DFT results

[MACE-MPA-0 (machine-learned potential)] Lu2CaS4 (space group Fd-3m, #227): volume per atom = 25.8 Å³ per atom; vs observed: Lu2CaS4 (Pnma): volume 22.62 Å³/atom (diffraction)
[DFT (PBEsol)] Cs2Rb2NCl (space group Pm, #6): volume per atom = 36.7 Å³ per atom